Calculated properties

LiCl (Pm-3m) | PET-OMAD-S (machine-learned potential) | energy of formation -1.60 eV per atom [experiment: LiCl (Fm-3m): formation enthalpy = -408.7 kJ/mol (298.15 K)]
SrZnH2F2 (Cmmm) | PBE+D2 (remark: doubtful: it includes the strain energy of another functional's geometry) | energy of formation -1.54 eV per atom
Y4MnFe3Si4 (P-4m2) | PET-OMat-S (machine-learned potential) | energy of formation -0.63 eV per atom
InSn (Pm-3m) | GGA-PBE | energy of formation 0.06 eV per atom
beta-BiF3 | GGA-PBE | energy of formation -2.44 eV per atom [experiment: formation enthalpy = -899.6 kJ/mol (solution calorimetry)]
CaHfAg2Sn4 (P4/mmm) | GGA-PBE | energy of formation -0.23 eV per atom
AlB2N3 (Amm2) | rev-vdW-DF2 | energy of formation -1.04 eV per atom
Cu3Sn (P63/mmc) | GGA-PBEsol | energy of formation -0.03 eV per atom [experiment: Cu3Sn (ε): formation enthalpy = -33 kJ/mol (298 K)]